Computed values

With PET-MAD-S 1.6 (machine-learned potential), we obtain for Ge2Si (I4/mmm) a V/N of 18.1 Å^3/atom.

Calculations on Ba4NbS8Sb (#12) (-1.2% [010] uniaxial strain) with PBE yield a V/N of 27.9 Å^3/atom.

With r²SCAN, we obtain for C3NZr4 (#221) a V/N of 12.8 Å^3/atom.

Calculations on C3GeSi4 (#38) (-1% [001] uniaxial strain) with PBEsol yield a V/N of 12.5 Å^3/atom.

Calculations on intermetallic PtNi3 (#10) with LAK (remark: doubtful) yield a V/N of 12.9 Å^3/atom.

With PBE, we obtain for the palladium nickel silicide PdNi3Si6 (#166) a V/N of 13.7 Å^3/atom.

Experiment gives OPbSr3 (Pm-3m) a volume of 27.32 Å³/atom (diffraction). With PBEsol, we obtain for antiperovskite OPbSr3 a V/N of 26.9 Å^3/atom.

Calculations on ordered Hf0.25Zr0.75N (#65) (biaxially strained by +0.8% in the (010) plane) with PBEsol yield a V/N of 11.8 Å^3/atom.